Simulation summary

crystal; symmetry; case; method; remark; electron work function [eV]; experiment
(100)-oriented D023-Ga3Zr surface; -; 8.0 Å film; r2SCAN meta-GGA; -; 4.19; -
(001)-oriented FeB-type SiTi surface; Pnma, no. 62; 9.9 Å film; r2SCAN meta-GGA; -; 4.12; -
(101)-oriented tetragonal BaMn2Sb2 surface; I4/mmm, no. 139; 4.2 Å film; DFT (PBEsol); not the ground state; 4.06; -
(11-20)-oriented trigonal CTaV surface; P3m1, no. 156; 4.5 Å film; DFT (PBEsol); -; 3.77; -
(11-20)-oriented hexagonal LuMg surface; P-6m2, no. 187; 8.2 Å film; DFT (PBE); -; 3.03; -
S2Se2SnZr; -; two-dimensional crystal; DFT (PBE); doubtful; 5.93; -
MnO4Sr2; -; (001) thin film, about 12 Å thick, with Pb for the outermost Sr; DFT-LDA; -; 4.38; -
(110)-oriented rock-salt NSc surface; -; 11.2 Å film; DFT (PBE); -; 3.18; -
Mn3Ir; P63/mmc; (0001) surface, 8.0 Å film; DFT (PBEsol); doubtful; 5.11; -
(10-10)-oriented hexagonal close-packed Tc surface; -; 11.8 Å film; vdW-DF; -; 4.14; Tc (P63/mmc): work function 4.88 eV (polycrystal)
(10-10)-oriented hcp Ru surface; P63/mmc, no. 194; 4.7 Å film; DFT (PBE); -; 4.90; work function 4.6 eV (single crystal, (10-10) face, recommended from several methods)
(11-20)-oriented trigonal CoNi2Si6 surface; P-3m1, no. 164; 5.7 Å film; DFT (PBE); -; 4.93; -
(111)-oriented cubic AlZr3 surface; Pm-3m, no. 221; 10.1 Å film; DFT-LDA; -; 4.33; -
(111)-oriented vacancy-ordered double perovskite Cl6Cs2Mo surface; Fm-3m, no. 225; 12.2 Å film; DFT (PBE); -; 5.00; -
(0001)-oriented hexagonal GeTi surface; P63/mmc, no. 194; 15.2 Å film; DFT (PBE); -; 4.57; -
(0001)-oriented delta-Al3Pd2 surface; P-3m1, no. 164; 5.2 Å film; DFT (PBE); -; 4.45; -
(010)-oriented monoclinic CSi2 surface; C2/m, no. 12; 9.7 Å film; DFT-LDA; -; 4.77; -
(110)-oriented cubic NiSi2 surface; Fm-3m, no. 225; 5.8 Å film; DFT (PBE); -; 4.97; NiSi2 (Fm-3m): work function 5.03 eV
(001)-oriented alpha-MoSi2 surface; -; 11.8 Å film; DFT (PBE); -; 4.47; MoSi2 (I4/mmm): work function 4.73 eV
(100)-oriented orthorhombic GePdPtSi surface; Pmn21, no. 31; 5.4 Å film; DFT (PBEsol); -; 4.64; -
GeNi; -; (001) thin film, about 9 Å thick; DFT (PBE); -; 4.46; -
(110)-oriented cubic Fe surface; Im-3m, no. 229; 13.6 Å film; DFT-LDA; -; 5.24; work function 5 eV (single crystal, (110) face)
Ag2CuSn; P21/m; (010) surface, 9.1 Å film; optB86b-vdW; -; 4.62; -
(110)-oriented orthorhombic Fe2PdPt surface; Pmmm, no. 47; 4.3 Å film; DFT (PBEsol); -; 4.98; -
(101)-oriented CuAl2-type BFe2 surface; -; 6.4 Å film; DFT-LDA; -; 4.29; BFe2 (I4/mcm): work function 3.3 eV
SrAl4; -; (100) film, about 9 Å thick; RPBE; -; 3.65; -
FeCl3; -; Zr substituting for Fe in a sheet, 1 in 8; DFT (PBE); -; 6.46; -
FeSe; -; (10-10) thin film, about 10 Å thick; DFT (PBE); -; 4.90; -
Nb; Im-3m; (110) surface, 4.6 Å film; DFT (PBE); -; 4.06; work function 4.63 eV ((110) face)
(11-20)-oriented anti-CdI2-type Ag2F surface; -; 7.6 Å film; DFT (PBE); -; 4.40; -
BiSbSe2Te; -; hafnium dopant on an antimony site in a sheet, 1 in 7; r2SCAN meta-GGA; doubtful; 3.89; -
(010)-oriented orthorhombic Ca2GaSb surface; Amm2, no. 38; 9.2 Å film; DFT (PBEsol); -; 3.51; -